1. Ru in Fm-3m: SCAN bulk elastic modulus 338 GPa; vs measured: Ru (P63/mmc): bulk modulus 320.8 GPa (298 K, isothermal)
2. NaI in Fm-3m: PET-OMAD-S+D3(BJ) (machine-learned potential) bulk elastic modulus 20 GPa; vs measured: bulk modulus 15.1 GPa (rocksalt, 293 K)
3. YScO₃ in R-3: r²SCAN bulk elastic modulus 165 GPa
4. NbAg in Cmmm, lattice fixed to that of MoAg: PBEsol bulk elastic modulus 215 GPa
5. Al₄PAs₂Sb in Amm2: PET-OMat-S (machine-learned potential) bulk elastic modulus 63 GPa
6. Ga₃AsSb₂ in I-4m2: PET-OMAD-S (machine-learned potential) bulk elastic modulus 53 GPa
7. Zn₂SeTe in R3m: PBEsol bulk elastic modulus 57 GPa
8. Pb₂HgS₂Te in P3m1: PBE bulk elastic modulus 22 GPa
9. AlB2-type HfB2 in P6/mmm: PBE bulk elastic modulus 253 GPa; vs measured: bulk modulus 222 GPa
10. CuCoAl₂ in P4/mmm: LDA bulk elastic modulus 170 GPa
11. fcc Ir in Fm-3m: PW91 bulk elastic modulus 345 GPa; vs measured: bulk modulus 383 GPa (fcc, powder, 300 K, diamond-anvil cell x-ray diffraction)
12. NaLiTe in P4/nmm: PBE bulk elastic modulus 24 GPa
13. MnVAs2 in P-3m1: PET-OMat-S (machine-learned potential) bulk elastic modulus 103 GPa
14. Fe₂PtCo in Pmmm: SevenNet-l3i5 (machine-learned potential) bulk elastic modulus 248 GPa
15. In₃AlN₄ in Pm: r2SCAN+SOC bulk elastic modulus 154 GPa
16. LiNbO3 in Pm-3m: PBEsol bulk elastic modulus 196 GPa; vs measured: LiNbO3 (R3c): bulk modulus 115.4 GPa (single crystal, 298 K, constant E, Reuss value from measured single-crystal elastic constants)
17. Au in Fm-3m: revTPSS bulk elastic modulus 178 GPa; vs measured: bulk modulus 167 GPa (fcc, 298 K)
18. In3GaN4 in Amm2: PBEsol bulk elastic modulus 144 GPa
19. In2SeS in P63mc: PBE+D3(BJ) bulk elastic modulus 30 GPa
20. Sr2PtSeO6 in C2/m: SevenNet-l3i5 (machine-learned potential) bulk elastic modulus 58 GPa
21. Cd₂HgTe₃ in I-4m2: LDA+U bulk elastic modulus 46 GPa
22. w-AlN: r²SCAN bulk elastic modulus 212 GPa; vs measured: bulk modulus 210.4 GPa (wurtzite, derived from measured elastic constants)
23. NaMgSb in P4/nmm: PET-MAD-S 1.6 (machine-learned potential) bulk elastic modulus 29 GPa
24. K₂CaNI in P4/mmm: PBE bulk elastic modulus 20 GPa
25. CsAlF₄ in I-4m2: LDA bulk elastic modulus 33 GPa
26. SnGe in Pmma: GFN1-xTB (tight binding) bulk elastic modulus 66 GPa
27. Cs2NaInCl6 in Fm-3m: PBEsol bulk elastic modulus 22 GPa
28. cubic BaSnO₃: LDA bulk elastic modulus 168 GPa; vs measured: bulk modulus 176 GPa (cubic perovskite, powder, 300 K, high-pressure synchrotron x-ray diffraction)
29. HgPbSTe in R3m: MACE-MPA-0 (machine-learned potential) (remark: doubtful: it relaxed to a cell whose proportions differ from the given one's by over 8%) bulk elastic modulus 16 GPa
30. Ir₂PtCoSi₄ in Pm: SevenNet-l3i5 (machine-learned potential) bulk elastic modulus 169 GPa
31. YInN₂ in R-3m: PBEsol bulk elastic modulus 172 GPa
32. In3P2Sb in P3m1: PET-OMAD-S (machine-learned potential) bulk elastic modulus 54 GPa